Computed values

According to SevenNet-l3i5 (machine-learned potential), LiSi in Fd-3m, no. 227 (remark: without LO-TO splitting) has a highest Γ-point phonon frequency of 364 cm-1.
At the vdW-DF2 level, bulk Janus 3R-MoSSe (uniaxial [11-20] strain of +1%) (remark: without LO-TO splitting) shows a highest Γ-point phonon frequency of 389 cm-1. As measured, MoSSe (Janus 2H-type monolayer, P3m1) has a highest zone-centre phonon of 444 cm⁻¹ (monolayer, 10 K, Raman).
At the GFN1-xTB (tight binding) level, Ge (remark: without LO-TO splitting) shows a highest Γ-point phonon frequency of 228 cm-1. In experiments on it, the highest zone-centre phonon is 300.7 cm⁻¹ (diamond, single crystal, 298 K, Raman scattering).
According to PET-MAD-S 1.6+D3(BJ) (machine-learned potential), RbYF4 in R-3m (remark: without LO-TO splitting) has a highest Γ-point phonon frequency of 462 cm-1.
According to GFN1-xTB (tight binding), Al3PAs2 in P3m1, no. 156 (remark: without LO-TO splitting) has a highest Γ-point phonon frequency of 429 cm-1.
According to GFN1-xTB (tight binding), ordered Al0.25Ga0.75N in P3m1, no. 156 (uniaxial [11-20] strain of -1.5%) (remark: without LO-TO splitting) has a highest Γ-point phonon frequency of 524 cm-1.
At the PET-MAD-S 1.6 (machine-learned potential) level, WMo2Se9 in P-3m1, no. 164 (remark: without LO-TO splitting) shows a highest Γ-point phonon frequency of 303 cm-1.
According to PET-OMat-S (machine-learned potential), Sn2Au3Ag3 in R-3m, no. 166 (remark: without LO-TO splitting) has a highest Γ-point phonon frequency of 115 cm-1.
According to DFT-PBE, ordered AlP0.5As0.5 in P-4m2, no. 115 (+1.2% equibiaxial strain in (001)) (remark: without LO-TO splitting) has a highest Γ-point phonon frequency of 397 cm-1.
According to DFT-PBEsol, TiBaO3 in Amm2, no. 38 (+0.75% equibiaxial strain in (010)) (remark: without LO-TO splitting) has a highest Γ-point phonon frequency of 520 cm-1. Experiment gives unstrained TiBaO3 (Amm2) a highest zone-centre phonon of 532 cm⁻¹ (Raman scattering).
At the GFN1-xTB (tight binding) level, AlGa4PAs4 in Cm (remark: without LO-TO splitting) shows a highest Γ-point phonon frequency of 336 cm-1.
According to PET-OMat-S (machine-learned potential), FeCuSeTe in R3m, no. 160 (remark: without LO-TO splitting) has a highest Γ-point phonon frequency of 187 cm-1.
At the MACE-MPA-0 (machine-learned potential) level, ZrGeO4 in P-4m2, no. 115 (remark: without LO-TO splitting) shows a highest Γ-point phonon frequency of 670 cm-1. In the lab, ZrGeO4 (I41/a) shows a highest zone-centre phonon of 802 cm⁻¹ (powder, Raman spectroscopy).
According to SevenNet-0 (machine-learned potential), ordered ZnS0.5Se0.5 in P3m1, no. 156 (uniaxial [11-20] strain of +1%) (remark: without LO-TO splitting) has a highest Γ-point phonon frequency of 260 cm-1.
According to PET-MAD-S 1.6 (machine-learned potential), GaVO4 in Pmc21 (remark: without LO-TO splitting) has a highest Γ-point phonon frequency of 831 cm-1.
At the DFT-PBEsol level, rutile-type PdF2 in P42/mnm, no. 136 (remark: without LO-TO splitting) shows a highest Γ-point phonon frequency of 391 cm-1.
According to PET-OMat-S (machine-learned potential), a 2D sheet of FeSe (both in-plane lattice constants changed by -1.6%) (remark: without LO-TO splitting) has a highest Γ-point phonon frequency of 330 cm-1.
According to DFT (LDA), ordered Ge1.5Si1.5N4 in Imm2, no. 44 (-1.5% equibiaxial strain in (001)) (remark: without LO-TO splitting) has a highest Γ-point phonon frequency of 949 cm-1.
At the DFT-PBEsol level, ordered Mg0.5Hg0.5Se0.5Te0.5 in R3m, no. 160 (remark: without LO-TO splitting) shows a highest Γ-point phonon frequency of 248 cm-1.
According to Tersoff (force field), ordered Si0.5Ge0.5 in Pmna, no. 53 (-3% (001) biaxial strain, out-of-plane dimension fixed) (remark: without LO-TO splitting) has a highest Γ-point phonon frequency of 562 cm-1. In experiments on Si0.5Ge0.5 (diamond-type random alloy, Fd-3m), the highest zone-centre phonon is 490 cm⁻¹ (film, 300 K, Raman scattering).
According to PET-OMat-S (machine-learned potential), rock-salt NaBr in Fm-3m (+1.5% biaxial strain in the (001) plane) (remark: without LO-TO splitting) has a highest Γ-point phonon frequency of 132 cm-1. Measurements on NaBr (Fm-3m) find a highest zone-centre phonon of 135 cm⁻¹ (film, far-infrared transmission).
According to PET-MAD-S 1.6 (machine-learned potential), AlAg in Pmmn, no. 59 (+2.4% equibiaxial strain in (010)) (remark: without LO-TO splitting) has a highest Γ-point phonon frequency of 256 cm-1.
At the DFT-PBE level, GaBAs2 in R3m, no. 160 (lattice parameters set to GaBP2 values) (remark: without LO-TO splitting) shows a highest Γ-point phonon frequency of 711 cm-1.
At the GFN1-xTB (tight binding) level, InGaPAs in P3m1 (-2.4% biaxial strain in the (0001) plane, other dimensions held) (remark: without LO-TO splitting) shows a highest Γ-point phonon frequency of 345 cm-1.